DFT results

[SevenNet-0 (machine-learned potential)] tetragonal Y₂SeOF₂ (P4mm, #99) (remark: doubtful: the cell and its end members may not have kept one structure): energy of mixing from YOF and YSeF in the P4/nmm structure = 213.5 meV/atom
[PET-OMAD-S (machine-learned potential)] tetragonal Hf₂RhZn (P4/mmm, #123): bulk modulus = 137 GPa
[PET-MAD-S 1.6 (machine-learned potential)] orthorhombic CoIrGe₂ (Pmn2₁, #31), +2% uniaxial strain along [010], other dimensions held (remark: without LO-TO splitting): highest zone-center phonon = 280 cm⁻¹
[PBEsol] orthorhombic BaCaPt₂O₆ (Amm2, #38): volume = 12 Å³ per atom
[HSE06] monoclinic CdCu₂SnTe₃Se (Cm, #8): volume = 29 Å³ per atom
[HSE06] tetragonal Hf₂PdPt₃ (P4mm, #99) (remark: doubtful: it includes the strain energy of another functional's geometry): formation energy = -1.2 eV per atom
[r2SCAN] L12 MnPd3 (Pm-3m): density of states within about 0.2 eV of the Fermi level = 0.780 states/eV per atom, mean Fermi velocity = 3.986 10⁵ m/s, spin polarisation near the Fermi level = -35.04 %, largest spin moment on one atom = 4.263 μB; vs expt.: MnPd3 (I4/mmm): ordered moment 4 μB (powder, for Mn, neutron diffraction)
[HSE06] fergusonite LuTaO₄ (C2/c, #15), -1.5% uniaxial strain along [001]: calculated band gap = 5.7 eV